First-principles data

crystal; space group; theory; result; observed
NaCe2N3; Immm; r2SCAN; ΔEf -1.32 eV atom⁻¹; -
YUF6; Fm-3m; r2SCAN+U; volume 22.9 Å³ per atom; -
Y8As3NSe4; R-3m; r2SCAN; "reflectance at 450 nm 25 %; reflectance at 550 nm 18 %; reflectance at 633 nm 12 %; reflectance at 650 nm 13 %"; -
C₁₈H₁₂CoN₂S₂; #14; r2SCAN+rVV10; "Bader volume averaged over N sites 11.7 Å3; Bader volume averaged over H sites 6.5 Å3; Bader volume averaged over Co sites 10.4 Å3; Bader volume averaged over C sites 10.0 Å3; Bader volume averaged over S sites 24.1 Å3"; -
Lu₂CAt₂; #164; r2SCAN+rVV10 shifted to the HSE06 gap; "ordinary index no at 589 nm (E ⊥ c) 3.21; refractive index along the c axis at 589 nm 3.05"; -
Ca2Rh2Al; Immm; r2SCAN; volume 20.4 Å³ per atom; -
VCoNiRh; #47; r2SCAN; magnetic moment 0.21 Bohr magnetons per atom; -
Ti₄SbPN₂; #187; r2SCAN; DOS at EF with SOC 0.64 per eV per atom; -
C₇H₆O₄; #2; r2SCAN+rVV10 shifted to the HSE06 gap; "direct absorption edge (α = 1 μm⁻¹) 3.53 eV; calculated absorption onset relative to the band gap 0.18 eV; direct absorption edge (α = 10 μm⁻¹) 3.64 eV; direct absorption coefficient at 589 nm 0.00 per μm; ideal solar cell efficiency for a 0.5 μm thick absorber with direct absorption only 1.2 %"; -
Th₂PuP₃; #71; r2SCAN; calculated bandgap energy 0.00 eV; -
orpiment (arsenic trisulfide); #14; r2SCAN+rVV10; "modulus of rigidity 13.9 GPa; Young's modulus of elasticity 34.2 GPa; Poisson coefficient 0.23; calculated density 3.46 g cm⁻³; bulk modulus 15.2 GPa; AU 4.1"; "density = 3.48 g/cm³ (orpiment, specific gravity), bulk modulus = 13.3 GPa (monoclinic alpha (orpiment), 300 K, high-pressure powder XRD); As2S3 (amorphous): shear modulus = 6.1 GPa, Young's modulus = 15.9 GPa (298 K), Poisson's ratio = 0.295"
RbMgPuCl₆; #163; r2SCAN+rVV10; "Pu-site μ_spin magnitude (incl. SOC) 4.55 μ_B; net spin moment μS from a spin-orbit calculation 4.86 μB per formula unit"; -